- In2Si2O7 in Fd-3m: r²SCAN+rVV10 calculated minimum vertical band gap 3.182 eV
- ZrBi2O5 in Cmc21: LC-ωPBE calculated minimum vertical band gap 8.742 eV
- LuBrI2 in P21/m, -0.75% (010) biaxial strain: mTASK calculated minimum vertical band gap 4.153 eV
- Sr2OTe in P4/nmm, at the lattice parameters of Ba2OTe: evGW@r²SCAN calculated minimum vertical band gap 3.780 eV
- Ge4SSeTe2 in R-3m, at 1.5 GPa: B3PW91 calculated minimum vertical band gap 0.700 eV
- CuAgB2S2Se2 in C2, -0.8% biaxial strain in the (010) plane: LDA calculated minimum vertical band gap 1.770 eV
- wurtzite BP, +0.8% [11-20] uniaxial strain: r2SCAN calculated minimum vertical band gap 2.833 eV; vs expt.: BP (F-43m): smallest direct gap 4.25 eV (film, photo- and electroreflectance)
- BiSbGeO5 in Cm, +2.4% [001] uniaxial strain: r²SCAN0 calculated minimum vertical band gap 4.747 eV, total energy per atom referenced to zero strain 3.138 meV atom⁻¹, uniaxial normal stress (compression negative) 2.846 GPa
- F in P63/m, under an applied pressure of 4 GPa: HSE06+D3 (remark: doubtful: two programs disagree under rVV10) calculated minimum vertical band gap 6.496 eV
- GaAl3N4 in Amm2: evGW0@PBEsol calculated minimum vertical band gap 4.736 eV; vs expt.: Al0.75Ga0.25N (alloy, wurtzite, P63mc): band gap 5.25 eV (film, 300 K, deep-UV photoluminescence)
- Zn2HgCdSe4 in P3m1: HSE06 calculated minimum vertical band gap 1.065 eV
- CdSiN2 in I-42d, -1.5% biaxial strain in the (001) plane: PBE0 calculated minimum vertical band gap 4.408 eV
- AgCuCdSiSe4 in I-4, on the lattice of AgCuZnSiSe4: SCAN0 calculated minimum vertical band gap 2.561 eV
- TlCuS in P4/nmm: HSE06 calculated minimum vertical band gap 1.572 eV
- TiPbF6 in Fm-3m, +3% [001] uniaxial strain: HISS calculated minimum vertical band gap 6.171 eV
- RbICl in P1, at the lattice parameters of KICl: HISS calculated minimum vertical band gap 3.444 eV
- Bi2SSe2 in R-3m: DD-RSH-CAM calculated minimum vertical band gap 0.755 eV
- CdZn3S2Te2 in R3m: B1WC calculated minimum vertical band gap 0.654 eV
- bismuthinite (Bi2S3) in Pnma, +1.5% biaxial strain in the (100) plane, other dimensions held: r²SCAN+D3(BJ) calculated minimum vertical band gap 1.716 eV; vs expt.: Bi2S3 (Pnma): smallest direct gap 1.7 eV (electrodeposited film)
- SrBaGe in F-43m: HSE06 calculated minimum vertical band gap 0.580 eV
- SrLaS2F in P4/nmm: HSE06 calculated minimum vertical band gap 1.152 eV
- LiHfNO in P-6m2: HSE06 calculated minimum vertical band gap 2.816 eV
- Si2CGe in I-42d, biaxially strained by -2.25% in the (001) plane, cell otherwise fixed: TASK calculated minimum vertical band gap 1.059 eV
- wolframite-type TaInO4, +1% [010] uniaxial strain, lateral dimensions fixed: HSE06 calculated minimum vertical band gap 5.492 eV